Computed values

HSE06 hybrid DFT run on monoclinic lead chromate finished: computed minimum direct band gap = 3.05 eV; vs experiment: band gap 2.3 eV (monazite, monoclinic P21/n, optical absorption)
r2SCAN meta-GGA run on h-scandium mononitride finished: mean atomic volume = 13.4 Å³/atom; vs experiment: ScN (Fm-3m): volume 11.46 Å³/atom (diffraction)
HSE06 hybrid DFT run on Ba2CrS4 in Pnma finished: computed band gap = 1.76 eV
r2SCAN+D4 run on rhombohedral GaPo2Sb in R-3m, No. 166, (10-17) slab finished: work function φ = 4.13 eV
r2SCAN meta-GGA run on rhombohedral BY6 in R-3, No. 148 finished: maximum atomic magnetic moment μ_max = 0.14 Bohr magnetons, net magnetization = 0.00 T, absolute DOS spin polarization at EF = 0.00 %
r2SCAN meta-GGA run on rhombohedral MnTi4 in R-3c, No. 167 finished: mean atomic volume = 16.8 Å³/atom
r2SCAN meta-GGA run on rhombohedral Ag2Ba2Te5W in R-3m, No. 166 finished: heat of formation = -0.66 eV/atom
r2SCAN meta-GGA run on orthorhombic InN4Y3 in Pmn21, No. 31 finished: computed band gap = 0.00 eV
r2SCAN+U run on tetragonal Cu9O12Y2 in P42/mmc, No. 131 finished: heat of formation = -1.40 eV/atom
DFT (PBEsol) run on tetragonal C2ReTa2 in I4/mmm, No. 139 finished: mean atomic volume = 11.8 Å³/atom
r2SCANh run on cubic Be3P2 (beryllium phosphide) in Ia-3, No. 206 finished: computed band gap = 1.64 eV
r2SCANh run on trigonal Br7CdLi7Mn6S7 in P3, No. 143 finished: heat of formation = -1.43 eV/atom